Calculated properties

| Compound | Symmetry | System | Theory | Remark | Result | experiment |
|---|---|---|---|---|---|---|
| AlB2-type HfB2 | P6/mmm | - | optB88-vdW | - | DOS within ~0.2 eV of EF 0.101 states/eV per atom | - |
| C15 W2Zr | - | - | PBEsol | - | DOS within ~0.2 eV of EF 0.441 states/eV per atom; intraband plasma frequency ωp (isotropic average) 4.702 eV; direction-averaged ρλ 14.33 10⁻¹⁶ Ω m² | - |
| fcc Cu | - | - | PBE+D3 | - | DOS within ~0.2 eV of EF 0.294 states/eV per atom; avg. Fermi velocity vF 11.06 10⁵ m/s; intraband plasma frequency ωp (isotropic average) 9.154 eV; direction-averaged ρλ 6.530 10⁻¹⁶ Ω m² | plasma energy 9.3 eV (bulk) |
| hexagonal MoP | - | uniaxial strain ∥ [1-100]: +1.5% | LDA | - | DOS within ~0.2 eV of EF 0.400 states/eV per atom; avg. Fermi velocity vF 6.103 10⁵ m/s; intraband plasma frequency ωp (isotropic average) 5.514 eV; direction-averaged ρλ 10.91 10⁻¹⁶ Ω m²; E_strain 3.004 meV per atom; uniaxial tensile stress (negative in compression) 4.517 GPa | - |
| VHf2N3 | I4/mmm, no. 139 | - | PBEsol | - | DOS within ~0.2 eV of EF 0.495 states/eV per atom; degree of spin polarisation around EF 26.80 %; highest spin moment of any atom 0.821 μB | - |
| Al2RhNi | P4/mmm, no. 123 | - | PBEsol | - | DOS within ~0.2 eV of EF 0.414 states/eV per atom; avg. Fermi velocity vF 4.836 10⁵ m/s; G_Hill 85.83 GPa; Young's modulus (Voigt–Reuss–Hill average) 223.9 GPa; elastic constant C11 265.6 GPa; elastic constant C12 146.3 GPa | - |
| CuMo | P4/nmm, no. 129 | - | LDA | - | DOS within ~0.2 eV of EF 0.561 states/eV per atom; avg. Fermi velocity vF 4.134 10⁵ m/s | - |
| rocksalt CdO | - | - | PBE+D3(BJ) | doubtful | DOS within ~0.2 eV of EF 0.044 states/eV per atom | - |
| Ta2MoN3 | P-6 | - | PBEsol | - | DOS within ~0.2 eV of EF 0.419 states/eV per atom; G_Hill 140.5 GPa; Young's modulus (Voigt–Reuss–Hill average) 367.5 GPa; elastic constant C11 474.9 GPa; elastic constant C12 259.3 GPa; elastic constant C13 199.4 GPa | - |
| TiP | P6_3/mmc, no. 194 | - | PBEsol | - | DOS within ~0.2 eV of EF 0.739 states/eV per atom; intraband plasma frequency ωp (isotropic average) 3.878 eV; intraband plasma frequency ωp (E ∥ ab) 3.493 eV; bare c-axis plasma frequency ωp,c 4.550 eV; direction-averaged ρλ 11.65 10⁻¹⁶ Ω m²; basal-plane ρλ 14.49 10⁻¹⁶ Ω m² | - |
| VTiB2 | P4/mmm, no. 123 | - | PBE | - | DOS within ~0.2 eV of EF 0.379 states/eV per atom; avg. Fermi velocity vF 5.922 10⁵ m/s | - |
| Al2W3Ti3 | R32, no. 155 | - | PBEsol | - | DOS within ~0.2 eV of EF 1.116 states/eV per atom; G_Hill 69.31 GPa; Young's modulus (Voigt–Reuss–Hill average) 184.6 GPa; elastic constant C11 271.5 GPa; elastic constant C12 133.8 GPa; elastic constant C13 139.5 GPa | - |
| AlCuTi2 | P4/mmm, no. 123 | - | r2SCAN | - | DOS within ~0.2 eV of EF 0.844 states/eV per atom | - |
| AlB2-type YB2 | P6/mmm, no. 191 | at 6 GPa | PBEsol | - | DOS within ~0.2 eV of EF 0.333 states/eV per atom; avg. Fermi velocity vF 5.930 10⁵ m/s; intraband plasma frequency ωp (isotropic average) 5.355 eV; intraband plasma frequency ωp (E ∥ ab) 5.595 eV; bare c-axis plasma frequency ωp,c 4.841 eV; direction-averaged ρλ 10.94 10⁻¹⁶ Ω m² | - |
| Al3Cu | I4/mmm, no. 139 | - | LDA | - | DOS within ~0.2 eV of EF 0.352 states/eV per atom; avg. Fermi velocity vF 12.01 10⁵ m/s | - |
| LuAuGe | P63mc | at 12 GPa | PBE+SOC | - | DOS within ~0.2 eV of EF 0.147 states/eV per atom | - |
| Nb3Ag | Pm-3m | on the lattice of W3Ag | PW91 | - | DOS within ~0.2 eV of EF 1.103 states/eV per atom; avg. Fermi velocity vF 4.442 10⁵ m/s | - |
| rock-salt LaP | Fm-3m | +1.5% uniaxial strain along [001] | PBE | - | DOS within ~0.2 eV of EF 0.101 states/eV per atom | - |
| AlB2-type ScB2 | P6/mmm | - | PBEsol | - | DOS within ~0.2 eV of EF 0.307 states/eV per atom; avg. Fermi velocity vF 6.080 10⁵ m/s; G_Hill 202.4 GPa; Young's modulus (Voigt–Reuss–Hill average) 454.3 GPa; elastic constant C11 512.4 GPa; elastic constant C12 50.41 GPa | Young's modulus 480 GPa (experiment quoted from Levchenko et al.) |
| beta1-AlCu3 | Fm-3m, no. 225 | - | r2SCAN | - | DOS within ~0.2 eV of EF 0.254 states/eV per atom; avg. Fermi velocity vF 12.29 10⁵ m/s; intraband plasma frequency ωp (isotropic average) 9.311 eV; direction-averaged ρλ 7.095 10⁻¹⁶ Ω m² | - |
| bcc Ta | - | -0.5% isotropic strain within the (001) plane | PBEsol | - | DOS within ~0.2 eV of EF 1.296 states/eV per atom; avg. Fermi velocity vF 6.164 10⁵ m/s; intraband plasma frequency ωp (isotropic average) 9.152 eV; intraband plasma frequency ωp (E ∥ ab) 9.199 eV; bare c-axis plasma frequency ωp,c 9.056 eV; direction-averaged ρλ 4.109 10⁻¹⁶ Ω m² | unstrained Ta (Im-3m): plasma energy 6.2 eV, plasma energy 7.2 eV (295 K, Drude fit) |
| NiCoGe2 | P4/mmm, no. 123 | constrained to the CoNiSi2 lattice | PBEsol | - | DOS within ~0.2 eV of EF 0.588 states/eV per atom; avg. Fermi velocity vF 4.275 10⁵ m/s; intraband plasma frequency ωp (isotropic average) 5.962 eV; intraband plasma frequency ωp (E ∥ ab) 6.130 eV; bare c-axis plasma frequency ωp,c 5.609 eV; direction-averaged ρλ 7.873 10⁻¹⁶ Ω m² | - |
| RhTe | P63/mmc | - | PBEsol | - | DOS within ~0.2 eV of EF 0.612 states/eV per atom; avg. Fermi velocity vF 5.675 10⁵ m/s; intraband plasma frequency ωp (isotropic average) 5.848 eV; intraband plasma frequency ωp (E ∥ ab) 5.453 eV; bare c-axis plasma frequency ωp,c 6.566 eV; direction-averaged ρλ 9.947 10⁻¹⁶ Ω m² | - |
| AlCuTi | I4mm, no. 107 | - | PBEsol | - | DOS within ~0.2 eV of EF 0.723 states/eV per atom; avg. Fermi velocity vF 2.978 10⁵ m/s; G_Hill 68.26 GPa; Young's modulus (Voigt–Reuss–Hill average) 175.0 GPa; elastic constant C11 182.7 GPa; elastic constant C12 104.4 GPa | - |
| NbTaMo2 | Cmmm | - | revTPSS | - | DOS within ~0.2 eV of EF 0.661 states/eV per atom; avg. Fermi velocity vF 6.300 10⁵ m/s | - |
| Nb2VHfN4 | P-6m2, no. 187 | - | r2SCAN | - | DOS within ~0.2 eV of EF 0.235 states/eV per atom; G_Hill 186.6 GPa; Young's modulus (Voigt–Reuss–Hill average) 466.5 GPa; elastic constant C11 580.8 GPa; elastic constant C12 180.7 GPa; elastic constant C13 155.8 GPa | - |
| MoWTaAs3 | P3m1, no. 156 | - | optB86b-vdW | - | DOS within ~0.2 eV of EF 0.540 states/eV per atom | - |
| CuSe2 | Pnnm | - | r2SCAN | - | DOS within ~0.2 eV of EF 0.462 states/eV per atom | - |
| rocksalt InP | - | - | PBEsol | - | DOS within ~0.2 eV of EF 0.525 states/eV per atom; avg. Fermi velocity vF 7.479 10⁵ m/s; intraband plasma frequency ωp (isotropic average) 6.699 eV; direction-averaged ρλ 9.617 10⁻¹⁶ Ω m² | - |
| rocksalt TiC | Fm-3m, no. 225 | at 6 GPa | r2SCAN | - | DOS within ~0.2 eV of EF 0.129 states/eV per atom; intraband plasma frequency ωp (isotropic average) 3.831 eV; direction-averaged ρλ 23.23 10⁻¹⁶ Ω m² | - |
| VTaSi | P3m1, no. 156 | - | LDA | - | DOS within ~0.2 eV of EF 0.634 states/eV per atom | - |
| ordered Sn0.5Ge0.5 | P-3m1, no. 164 | - | MS2 | - | DOS within ~0.2 eV of EF 0.201 states/eV per atom; avg. Fermi velocity vF 4.340 10⁵ m/s | - |